According to HSE06 hybrid DFT, WMoPt2 (space group Pmmm) (on the lattice of WMoRh2) (remark: doubtful) has an average electron speed at the Fermi level of 4.424 10⁵ m/s.
According to DFT (PBEsol), CrRh3 (space group Pm-3m) has a formation energy of -0.12 eV atom⁻¹.
At the DFT (PBEsol) level, SrLiBi (space group I41md) shows a bulk modulus B of 30 GPa.
According to r2SCAN meta-GGA, Li2TiN2 (space group P-3m1) (uniaxial strain ∥ [1-100]: +2.4%, transverse dimensions constant) has a lowest zone-centre optic mode frequency (negative when imaginary) of -54.42 cm-1, an average ε∞ of 8.892 and an orientationally averaged refractive index in the long-wavelength limit of 2.982.
According to DFT-LDA, stishovite (SiO2) (space group P42/mnm) has a mean atomic volume of 7.8 Å³/atom. In the lab, SiO2 (P42/mnm) shows a volume of 7.75 Å³/atom (diffraction).
According to PET-MAD-S 1.6 (machine-learned potential), Pb2BiSbSe5 (space group Cm) has a mean atomic volume of 31.1 Å³/atom.
At the EAM (force field) level, A15 Ta3Au (space group Pm-3n) (under uniaxial strain of +1% in the [001] direction) shows a lowest zone-centre optic mode frequency (negative when imaginary) of 64.45 cm-1.
At the DFT-LDA level, Ga2AlNAs2 (space group Cm) shows a formation energy of -0.44 eV atom⁻¹.
At the PET-OMat-S (machine-learned potential) level, MgInGaTe4 (space group I-4) shows an elastic stiffness coefficient c44 of 17.65 GPa, a Poisson's ratio from the Hill-averaged bulk and shear moduli of 0.255, an aggregate compressional wave velocity VP of 2.838 km s⁻¹, a transverse wave speed cT in a polycrystalline solid of 1.628 km s⁻¹ and a Debye characteristic temperature from elastic data of 164.8 K.
At the PET-OMat-S (machine-learned potential) level, Ti2HfZn (space group I4/mmm) shows a lowest zone-centre optic mode frequency (negative when imaginary) of 124.3 cm-1.
According to r2SCAN meta-GGA, SnS2 (space group Fd-3m) (+3.6% shear strain between [001] and [110]) (remark: without LO-TO splitting) has an ω_max(Γ) of 326 cm-1. Experiment gives unstrained SnS2 (P-3m1) a highest zone-centre phonon of 339 cm⁻¹ (single crystal, room-temperature far-infrared reflectivity).
According to DFT (PBEsol), SrCa2Bi2 (space group P-3m1) (remark: without LO-TO splitting) has an ω_max(Γ) of 176 cm-1.
According to DFT (PBEsol), AuAgCl6 (space group R-3) has a bulk modulus B of 18 GPa.
According to PET-OMat-S+D3(BJ) (machine-learned potential), SrGaP (space group P3m1) has a modulus of rigidity (Hill average) of 33.05 GPa, a modulus of elasticity (Hill average) of 80.04 GPa, an elastic stiffness coefficient c11 of 97.19 GPa, an elastic stiffness coefficient c12 of 28.72 GPa, an elastic stiffness coefficient c13 of 25.19 GPa and an elastic stiffness coefficient c33 of 69.04 GPa.
According to r2SCAN meta-GGA, In2SnTe2S3 (space group P1) has a Debye characteristic temperature from elastic data of 143.6 K.
At the r2SCAN meta-GGA level, WIr2Si2 (space group P-3m1) shows a formation energy of -0.23 eV atom⁻¹.
According to r2SCAN meta-GGA, RhIrAl2 (space group Fm-3m) has an elastic stiffness coefficient c44 of 132.2 GPa, a Poisson's ratio from the Hill-averaged bulk and shear moduli of 0.302, an aggregate compressional wave velocity VP of 5.884 km s⁻¹, a transverse wave speed cT in a polycrystalline solid of 3.133 km s⁻¹ and a Debye characteristic temperature from elastic data of 439.6 K.
At the DFT-LDA level, MgLi2SiTe4 (space group I-42m) (uniaxial strain ∥ [100]: +2%, transverse dimensions constant) shows an energy relative to the unstrained structure of 1.522 meV atom⁻¹ and a σ_uniaxial (tensile > 0) of 0.888 GPa.
At the HSE06 hybrid DFT level, Sc8Zr2ZnIn (space group I4/mmm) shows a calculated bandgap energy of 0.00 eV.
At the M06-SX level, ScTi5 (space group P-62m) (on the lattice of ScHf5) shows a mean density of states in a window of roughly ±0.2 eV centred on EF of 0.458 states/eV per atom.
According to HSE06 hybrid DFT, InGaAl2Sb3As (space group Cm) has a mean density of states in a window of roughly ±0.4 eV centred on EF of 0.387 states/eV per atom.
At the rev-vdW-DF2 level, WSTe (space group R3m) (-1% equibiaxial strain in (0001)) shows an energy relative to the unstrained structure of 3.037 meV atom⁻¹ and a half-trace of the in-plane stress tensor (compression negative) of -2.167 GPa.
According to r2SCAN meta-GGA, Mg5Ni (space group P4/mmm) has a mean density of states in a window of roughly ±0.2 eV centred on EF of 0.397 states/eV per atom, an isotropically averaged Drude plasma energy of 6.439 eV, a free-carrier plasma energy in the ab plane of 6.418 eV, a c-axis Drude plasma frequency of 6.481 eV, a bulk resistivity × MFP, directional mean of 11.10 10⁻¹⁶ Ω m² and a ρλ figure of merit for basal-plane transport of 10.75 10⁻¹⁶ Ω m².
According to r2SCAN+SOC, LuCuSi (space group P63mc) (+1% equibiaxial strain in (0001)) has a mean density of states in a window of roughly ±0.2 eV centred on EF of 0.152 states/eV per atom, an energy relative to the unstrained structure of 1.818 meV atom⁻¹ and a half-trace of the in-plane stress tensor (compression negative) of 1.800 GPa.